First-principles data

Compound & Space group & System & expt. & Functional & Remark & Result \\
\hline
Ag2InGaO4 & P-3m1 & - & - & DFT-r2SCAN & - & heat of formation -1.28 eV per atom \\
Sr2NbSnO6 & I4/m & - & - & PBEsol+DMFT & - & max. long-lived d moment (PM state) 0.606 μ_B; largest instantaneous d-electron local moment 1.465 μ_B; mass enhancement factor 1.956 \\
BaAl2PbO6 & R-3 & - & - & DFT-PBEsol & - & B$_{0}$ 103 GPa \\
Ca2ClFAt2 & P-4m2 & - & - & r2SCAN+D3(BJ) & - & max. Γ phonon freq. (computed cell) 296.6 cm^-1 \\
tetragonal AgAl$_{3}$NiPt & P4mm, tetragonal & - & - & DFT-r2SCAN & - & volume per atom 14.1 Å³ per atom \\
tetragonal Bi$_{2}$Cu$_{2}$O$_{2}$SSe & P4mm, tetragonal & - & BiCuOS0.5Se0.5 (alloy, P4/nmm): band gap = 0.89 eV (infrared diffuse reflectance) & DFT-HSE06 & - & calculated E$_{g}$^dir 1.470 eV \\
monoclinic H$_{2}$MgO$_{2}$ & Cm, monoclinic & - & - & DFT-r2SCAN & - & max. Γ phonon freq. (computed cell) 3811 cm^-1 \\
stannite CuInS$_{4}$Zn$_{2}$ & - & +2.4% strain along [110], no Poisson relaxation & - & DFT-HSE06 & - & minimum optical phonon frequency ω$_{min}$ at the Γ point (imaginary modes negative) 81.40 cm^-1 \\
tetragonal CaH$_{6}$Mg$_{2}$ & P4/mmm, tetragonal & (110) in-plane biaxial strain of +2.4%, no out-of-plane cell relaxation & - & DFT-PBEsol & - & strain energy per atom 4.735 meV atom⁻¹; average in-plane stress (tensile positive) 2.591 GPa \\
monoclinic In$_{3}$S$_{2}$ & C2/m, monoclinic & - & - & DFT (LDA) & - & DOS within ~0.4 eV of E$_{F}$ 0.234 states/eV per atom \\
monoclinic CsI$_{2}$ & C2/m, monoclinic & - & - & DFT-r2SCAN & - & static relative permittivity 11.2 \\
tetragonal AuNbTi & P4/nmm, tetragonal & uniaxially strained by +1.6% along [100] & - & DFT (LDA) & - & DOS within ~0.2 eV of E$_{F}$ 0.924 states/eV per atom \\
tetragonal AlO$_{4}$Sb & I-4, tetragonal & - & - & DFT-PBEsol & - & volume per atom 19.1 Å³ per atom \\
tetragonal Zn₄SSeTe₂ & P4̄2m, tetragonal & - & - & DFT (LDA) & doubtful: it includes the strain energy of another functional's geometry & heat of formation -0.53 eV per atom \\
tetragonal BeN$_{2}$OSr$_{3}$ & P4/mmm, tetragonal & - & - & DFT-PBEsol & - & orientationally averaged effective hole mass (harmonic average) 0.683 mₑ; Voigt–Reuss–Hill shear modulus 36.41 GPa; Young's modulus E in the Hill approximation 95.08 GPa; elastic constant C$_{11}$ 150.7 GPa; elastic constant C$_{12}$ 43.61 GPa \\
tetragonal AsPd$_{5}$Sn & P4/mmm, tetragonal & - & - & DFT-HSE06 & - & DOS within ~0.2 eV of E$_{F}$ 0.380 states/eV per atom \\
tetragonal AgCaNaS$_{4}$Sn & I-4, tetragonal & - & - & DFT-PBEsol & - & minimum optical phonon frequency ω$_{min}$ at the Γ point (imaginary modes negative) 46.94 cm^-1; mean high-frequency relative permittivity 5.181; long-wavelength refractive index n$_{∞}$ averaged over polarisation directions 2.276; birefringence (n$_{e}$ − n$_{o}$) 0.098 \\
monoclinic I$_{2}$O$_{2}$Pb$_{2}$Sr & C2/m, monoclinic & +2% equibiaxial strain in (001) & - & DD-r2SCANH+SOC & - & calculated E$_{g}$^dir 3.827 eV \\
tetragonal AuLa$_{2}$LiO$_{2}$Te$_{2}$ & P-4m2, tetragonal & +1.5% equibiaxial strain in (001) & - & DFT-r2SCAN & - & lattice constant a 4.303 Å; c lattice constant 9.522 Å; density ρ 7.241 g/cm^3; mean NN distance 2.617 Å; minimum first-shell coordination distance d$_{min}$ of Te 2.805 Å; longest Te bond length in the first coordination shell 2.805 Å \\
CH5NO2 & Pc & at 3 GPa & - & DD-RSH-CAM & - & calculated VBM–CBM gap 9.22 eV \\
Ba3Sc2ZrSO8 & C2/m & - & - & DFT-PBEsol & - & B$_{0}$ 123 GPa \\
tetragonal NRuTa & P4/nmm, tetragonal & - & - & DFT-HSE06 & - & DOS within ~0.4 eV of E$_{F}$ 0.289 states/eV per atom; max. Γ phonon freq. (computed cell) 649.1 cm^-1 \\
ZnRh2In & Fm-3m & - & - & CHGNet 0.3.0 (machine-learned potential) & - & minimum optical phonon frequency ω$_{min}$ at the Γ point (imaginary modes negative) 94.48 cm^-1 \\
tetragonal Nb$_{3}$Ta$_{4}$W & P4/mmm, tetragonal & - & - & PET-OMat-S (machine-learned potential) & - & heat of formation -0.02 eV per atom \\
rhombohedral STeW & R3m, rhombohedral & +2% equibiaxial strain in (0001) & - & rVV10 & - & minimum optical phonon frequency ω$_{min}$ at the Γ point (imaginary modes negative) 20.32 cm^-1 \\
trigonal O$_{2}$SSc$_{2}$ & P-3m1, trigonal & - & - & MACE-MPA-0+D3(BJ) (machine-learned potential) & - & Voigt–Reuss–Hill shear modulus 73.45 GPa; Young's modulus E in the Hill approximation 185.3 GPa; elastic constant C$_{11}$ 222.8 GPa; elastic constant C$_{12}$ 91.57 GPa; elastic constant C$_{13}$ 75.99 GPa; elastic constant C$_{33}$ 230.8 GPa \\
TaNbAs2 & Pc & - & - & B3LYP & - & mixing energy relative to TaAs and NbAs in the I41md structure -2.104 meV atom⁻¹ \\
Ga4Al2N3P3 & P3m1 & - & - & DFT-PBEsol & - & Voigt–Reuss–Hill shear modulus 62.15 GPa; Young's modulus E in the Hill approximation 158.3 GPa; elastic constant C$_{11}$ 198.3 GPa; elastic constant C$_{12}$ 73.16 GPa; elastic constant C$_{13}$ 65.78 GPa; elastic constant C$_{33}$ 246.1 GPa \\
monoclinic HfO$_{8}$Si$_{2}$Sn & P2/m, monoclinic & - & - & DFT (LDA) & - & heat of formation -2.86 eV per atom \\
CdZn4O5 & C2/m & - & - & DFT-PBEsol & - & electron band mass 0.16 mₑ \\
Ca4Ni & Pm-3m & - & - & PBEsol+DMFT & - & max. long-lived d moment (PM state) 0.013 μ_B; largest instantaneous d-electron local moment 0.774 μ_B; mass enhancement factor 1.011 \\
Al2PAs & Pmc21 & +0.5% uniaxial strain along [100] & - & DFT-HSE06 & - & calculated VBM–CBM gap 2.42 eV \\